Calculated properties

Calculations on 1T-rhodium ditelluride (space group P-3m1) with GGA-PBEsol (remark: without LO-TO splitting) yield a top optical phonon of 197 cm-1.

With r2SCAN meta-GGA, we obtain for SrHg (space group Pm-3m) (remark: without LO-TO splitting) a top optical phonon of 87 cm-1.

Calculations on HgZnS2 (space group P63mc) (+0.8% uniaxial strain along [11-20]) with GGA-PBEsol (remark: without LO-TO splitting) yield a top optical phonon of 328 cm-1.

With SevenNet-0 (machine-learned potential), we obtain for Zn3Ge3P4Cl4 (space group Imm2) (remark: doubtful: it relaxed to a cell whose proportions differ from the given one's by over 8%; without LO-TO splitting) a top optical phonon of 323 cm-1.

Calculations on ZnCdO2 (space group P4/mmm) (+2.4% isotropic strain within the (100) plane) with r2SCAN meta-GGA (remark: without LO-TO splitting) yield a top optical phonon of 441 cm-1.

Calculations on InGaNSb (space group P3m1) with GGA-PBEsol (remark: without LO-TO splitting) yield a top optical phonon of 536 cm-1.

With MACE-MPA-0 (machine-learned potential), we obtain for elpasolite Cs2NaBiF6 (space group Fm-3m) (remark: without LO-TO splitting) a top optical phonon of 425 cm-1.

With GFN1-xTB (tight binding), we obtain for SiC (space group Imm2) (remark: without LO-TO splitting) a top optical phonon of 830 cm-1. When SiC (3C (zinc blende), F-43m) is measured, the highest zone-centre phonon is 797.5 cm⁻¹ (292 K, FTIR reflectance).

Calculations on TaRhCo2 (space group P4/mmm) with revPBE (remark: without LO-TO splitting) yield a top optical phonon of 242 cm-1.

Calculations on TiSiO4 (titanium orthosilicate) (space group F-43m) with GGA-PBEsol (remark: without LO-TO splitting) yield a top optical phonon of 1071 cm-1.

Calculations on Fe2MnNi (space group P2/m) with SevenNet-l3i5 (machine-learned potential) (remark: without LO-TO splitting) yield a top optical phonon of 336 cm-1.

With GGA-PBE, we obtain for alpha-quartz silicon dioxide (space group P3_221) (remark: without LO-TO splitting) a top optical phonon of 1137 cm-1. When SiO2 (P3221) is measured, the highest zone-centre phonon is 1157 cm⁻¹ (1.5 K, infrared reflectivity fit).

With SevenNet-l3i5+D3(BJ) (machine-learned potential), we obtain for HfZrO4 (HZO) (space group Cmmm) (under +4.5% shear between [100] and [010]) (remark: without LO-TO splitting) a top optical phonon of 774 cm-1.

Calculations on In3GaSb2As2 (space group P-4m2) with PET-OMAD-S (machine-learned potential) (remark: without LO-TO splitting) yield a top optical phonon of 227 cm-1.

Calculations on smithsonite (zinc carbonate) (ε_[0001] = -3.6%, uniaxial) with GGA-PBEsol (remark: without LO-TO splitting) yield a top optical phonon of 1412 cm-1. Measurements on unstrained ZnCO3 (R-3c) find a highest zone-centre phonon of 1408 cm⁻¹ (powder, Raman).

Calculations on BaPbSn2O6 (space group P4/mmm) with SevenNet-l3i5 (machine-learned potential) (remark: without LO-TO splitting) yield a top optical phonon of 667 cm-1.

Calculations on Fe8Co7Ni (space group P4/mmm) with MEAM (force field) (remark: without LO-TO splitting) yield a top optical phonon of 286 cm-1.

With MACE-MPA-0 (machine-learned potential), we obtain for CaMg4La (space group F-43m) (remark: without LO-TO splitting) a top optical phonon of 265 cm-1.

Calculations on Mg7Ta (space group Fm-3m) with MACE-MPA-0 (machine-learned potential) (remark: without LO-TO splitting) yield a top optical phonon of 256 cm-1.

With GGA-PBEsol, we obtain for rhombohedral antimony (space group R-3m) (+2% uniaxial deformation along [11-20], cell otherwise fixed) (remark: without LO-TO splitting) a top optical phonon of 138 cm-1. As measured, unstrained Sb (A7 (Sb-I), R-3m) has a highest zone-centre phonon of 149.8 cm⁻¹ (300 K, Raman spectroscopy).

With GGA-PBEsol, we obtain for In4PAs2Sb (space group Cm) (remark: without LO-TO splitting) a top optical phonon of 300 cm-1.

With SevenNet-l3i5 (machine-learned potential), we obtain for Ti3Ta3Al2C4 (space group P3m1) (remark: without LO-TO splitting) a top optical phonon of 645 cm-1.

Calculations on Ca2AuGe (space group Amm2) with PET-OMat-S (machine-learned potential) (remark: without LO-TO splitting) yield a top optical phonon of 200 cm-1.

Calculations on Ta2O5 (tantala) (space group Cmmm) with GGA-PBE (remark: without LO-TO splitting) yield a top optical phonon of 830 cm-1.